Crystal, Symmetry, Case, measured, Theory, Result
Au₂MnBa, P4/mmm, "(110) biaxial strain, ε = -0.5%", -, PBEsol, relative change in the (110) interplanar spacing 0.414 %
α-AlLiO₂, -, "(0001) biaxial strain, ε = +2.4%", -, PBEsol, relative change in the (0001) interplanar spacing -0.603 %
Nb, -, -, volume 18.56 Å³/atom (diffraction), r²SCAN, volume per atom 18 Å3/atom
Ga₂InN₂Sb, Imm2, "+2% equibiaxial strain in (001), other strain components zero", -, MACE-MPA-0 (machine-learned potential), "strain energy per atom 6.287 meV per atom; average in-plane normal stress (+ tensile, − compressive) 2.693 GPa"